First-principles data

At the PBE level, intermetallic CaMg in R-3m, #166 (R-3m-ordered) shows an average DOS within approximately ±0.4 eV of the Fermi level of 0.954 states/eV per atom.
At the PBEsol level, cristobalite-type boron orthophosphate shows a calculated minimum vertical band gap of 7.534 eV.
At the MACE-MPA-0 (machine-learned potential) level, Ta3TiVC5 (tantalum titanium vanadium carbide) in I4mm, #107 shows a bulk modulus K of 331 GPa.
At the PBE level, CrMnPt2Cd2 in Pm shows a net magnetization of 0.0 μB/atom.
According to PET-MAD-S 1.6 (machine-learned potential), NaAsSeTe in R3m, #160 has a minimum optical phonon frequency ω_min at the Γ point (imaginary modes negative) of 33.18 cm⁻¹.
At the PBEsol level, barium calcium tungsten oxide (Ba2CaWO6) in Fm-3m, #225 (+1.6% biaxial strain parallel to (001)) (remark: doubtful) shows a reciprocal of the direction-averaged inverse hole effective mass of 1.696 m_e.
According to PBE, Ta2NbSi6 (tantalum niobium silicide) in C222, #21 has an atomic volume of 15 Å³ per atom.
At the PBEsol level, corundum-type gallia (uniaxially strained by -1.2% along [11-20]) shows an atomic volume of 10 Å³ per atom. In experiments on unstrained Ga2O3 (C2/m), the volume is 10.44 Å³/atom (273 K, diffraction).